crystal, symmetry, system, lab value, theory, volume per atom [Å³ per atom]
ordered In0.25Al0.75P0.75As0.25, Pmm2, at a pressure of 3 GPa, -, MACE-MPA-0 (machine-learned potential), 22.0
Mg2OS, Cm, -, -, r²SCAN+D3(BJ)-ATM, 15.9
hcp hafnium, -, under biaxial strain of -1% in the (10-10) plane, unstrained Hf (P63/mmc): volume 22.35 Å³/atom (diffraction), PET-MAD-S 1.6 (machine-learned potential), 22.2
Ba2H2BrCl3, Pm, -, -, DFT (r2SCAN), 26.1
Ta3NbMo2, P4/mmm, -, -, WC, 16.8
K2ZnSnBi2, P3m1, -, -, DFT (r2SCAN), 38.3
BaWAs3, C2/m, at a pressure of 4.5 GPa, -, hybrid DFT (HSE06), 26.2
In3GaTe2Se2, R3m, -, -, rVV10, 32.5
Al2ZrO5, Cmcm, -, -, DFT-PBEsol, 11.1
Sr2BiNbO6, C2/m, -, -, DFT (r2SCAN), 14.8
SrTaNO2, P4mm, -, -, SevenNet-0 (machine-learned potential), 13.6
Sc2GaP, Cmcm, under biaxial strain of -0.5% in the (001) plane, -, hybrid DFT (HSE06), 19.3
ordered Cd0.5Hg0.5Se, Pmn21, -, -, DFT-PBEsol, 28.5
CaB2Te4, Cccm, -, -, HISS+SOC, 26.8
ordered Cs0.5Rb0.5LuO2, P-6m2, -, -, DFT-PBEsol, 16.5
HfNbO4, I-4m2, at 12 GPa, -, MACE-MPA-0 (machine-learned potential), 12.7
TiIn, Pmma, -, -, DFT (r2SCAN), 19.2
TaNbMoAu, F-43m, -, -, WC, 17.0
LaPt2CuSi2, P-3m1, -, -, DFT (r2SCAN), 17.8
yttrium sesquiselenide, C2/m, under biaxial strain of -3% in the (001) plane, -, DFT-PBEsol, 26.7
Ca4Rh2NiPdZn2, Cm, -, -, SevenNet-0 (machine-learned potential), 20.8
TiRuTe, F-43m, -, -, DFT (r2SCAN), 19.0
ordered In0.875Al0.125Sb, R3m, -, -, DFT-PBEsol, 33.9
Li2HgI4, I-42m, at a pressure of 0.5 GPa, -, DFT-PBEsol, 34.0